Computed values

MACE-MPA-0 (machine-learned potential) run on Ba2RuMnBi4 in I-4m2 (remark: without LO-TO splitting) finished: highest zone-center phonon frequency = 155 cm-1
GGA-PBE run on GaAl2PAs2 in P3m1, [0001] axis strained uniaxially by -0.75% (remark: without LO-TO splitting) finished: highest zone-center phonon frequency = 398 cm-1
rev-vdW-DF2 run on ZnSnO3 in R3m, +2.4% equibiaxial strain in (0001) (remark: without LO-TO splitting) finished: highest zone-center phonon frequency = 545 cm-1
vdW-DF-C09 run on NiAs-type CrTe in P63/mmc (remark: without LO-TO splitting) finished: highest zone-center phonon frequency = 224 cm-1
PBE+D3(BJ) run on AsSbSTe2 in R3m, 2 GPa (remark: without LO-TO splitting) finished: highest zone-center phonon frequency = 216 cm-1
SevenNet-0 (machine-learned potential) run on Al4As3Sb in R3m, at 8 GPa (remark: without LO-TO splitting) finished: highest zone-center phonon frequency = 390 cm-1
SevenNet-l3i5+D3(BJ) (machine-learned potential) run on marcasite-type RuAs2 in Pnnm, +3% biaxial strain in the (001) plane (remark: without LO-TO splitting) finished: highest zone-center phonon frequency = 274 cm-1
GFN1-xTB (tight binding) run on WMoS2Se2 in P-6m2 (remark: without LO-TO splitting) finished: highest zone-center phonon frequency = 436 cm-1
MACE-MPA-0 (machine-learned potential) run on SnCuO2 in Pm (remark: without LO-TO splitting) finished: highest zone-center phonon frequency = 559 cm-1
DFT-LDA run on cubic LaAlO3 in Pm-3m, [111] axis strained uniaxially by -1.5% (remark: without LO-TO splitting) finished: highest zone-center phonon frequency = 718 cm-1
EAM (force field) run on NiCuAl in P3m1 (remark: doubtful: it relaxed to a cell whose proportions differ from the given one's by over 8%; without LO-TO splitting) finished: highest zone-center phonon frequency = 250 cm-1
MEAM (force field) run on NiAl2 in P-3m1, +1.5% equibiaxial strain in (0001) (remark: without LO-TO splitting) finished: highest zone-center phonon frequency = 331 cm-1
GGA-PBEsol run on wolframite NiWO4 (remark: not the ground state; without LO-TO splitting) finished: highest zone-center phonon frequency = 829 cm-1; vs experiment: highest zone-centre phonon = 891 cm⁻¹ (wolframite, monoclinic, powder, Raman)
GGA-PBEsol run on ScTaO4 in Cmmm (remark: without LO-TO splitting) finished: highest zone-center phonon frequency = 813 cm-1
GGA-PBE run on CrNi6Al in P4/mmm (remark: without LO-TO splitting) finished: highest zone-center phonon frequency = 320 cm-1
PET-OMAD-S (machine-learned potential) run on Pt6AgZn in P4/mmm (remark: without LO-TO splitting) finished: highest zone-center phonon frequency = 199 cm-1
DFT-LDA run on Ga2CS in P3m1 (remark: without LO-TO splitting) finished: highest zone-center phonon frequency = 642 cm-1
PET-OMat-S (machine-learned potential) run on Pb2CdSe3 in Immm (remark: without LO-TO splitting) finished: highest zone-center phonon frequency = 139 cm-1
GGA-PBEsol run on Sr2PbTiO6 in I4/m (remark: without LO-TO splitting) finished: highest zone-center phonon frequency = 732 cm-1
r²SCAN run on Sc3AlGaN5 in Imm2, +2.25% biaxial strain in the (010) plane (remark: without LO-TO splitting) finished: highest zone-center phonon frequency = 656 cm-1
PET-OMAD-S (machine-learned potential) run on In2B2N3P in Amm2 (remark: doubtful: it relaxed to a cell whose proportions differ from the given one's by over 8%; without LO-TO splitting) finished: highest zone-center phonon frequency = 1205 cm-1
GGA-PBE run on ordered Sn0.5Si0.5O2 in F-43m (remark: without LO-TO splitting) finished: highest zone-center phonon frequency = 1065 cm-1
MACE-MPA-0 (machine-learned potential) run on Ga2AlN2Sb in P3m1 (remark: without LO-TO splitting) finished: highest zone-center phonon frequency = 582 cm-1
PET-OMAD-S+D3(BJ) (machine-learned potential) run on TiSn3S5Se3 in P3m1 (remark: without LO-TO splitting) finished: highest zone-center phonon frequency = 354 cm-1